1. A15 Mo3Si, -3% uniaxial strain along [001]: PBEsol (remark: doubtful) density of states within about 0.2 eV of the Fermi energy 0.491 states/eV per atom
2. Sn2Se in P6_3/mmc: HSEsol (remark: doubtful) density of states within about 0.2 eV of the Fermi energy 0.402 states/eV per atom
3. TiW4 in I4/m: PBEsol+DMFT largest long-lived d-shell local moment in the paramagnetic state 0.090 Bohr magnetons, highest instantaneous on-site magnetic moment of the d electrons 1.588 Bohr magnetons, ratio of the quasiparticle effective mass to the band mass 1.038
4. Nb4Ga2BC in P312: OFR2 (remark: doubtful: it includes the strain energy of another functional's geometry) formation enthalpy -0.58 eV/atom
5. TiAlBr6 in R-3: r²SCAN cell volume per atom 26.1 Å³/atom
6. Fe5CoNi in R3m, +4.5% biaxial strain in the (10-10) plane: r²SCAN net magnetization 2.24 Bohr magnetons per atom
7. Ag2SiS3 in P21/c, +2% uniaxial strain along [010]: GW (G0W0@r2SCAN) theoretical band gap 2.49 eV
8. FePdB2 in Imma, spins alternating (010) planes: PBEsol cell volume per atom 8.9 Å³/atom
9. MoFeIrGe in F-43m: PBEsol (remark: not the ground state) lowest Γ-point phonon frequency excluding acoustic modes (imaginary reported as negative) 149.4 cm⁻¹
10. K2N2F in C2/m: r²SCAN formation enthalpy -1.28 eV/atom
11. HgB2C8N8 in P-3m1, at 1 GPa: HSE06+D3 unit cell dimension a 7.722 angstrom, c lattice constant 5.837 angstrom, D_calc 2.371 g/cm³, nearest-neighbor distance averaged over all atoms 1.257 angstrom, minimum first-shell distance around C 1.148 angstrom, maximum distance from C to its first-shell neighbors 1.152 angstrom; vs measured: HgB2C8N8 (P-3m1) at ambient pressure: a = 7.817, c = 6.017 Å
12. Ca4MgTe5 in R-3m: r²SCAN conduction-band effective mass 0.40 m0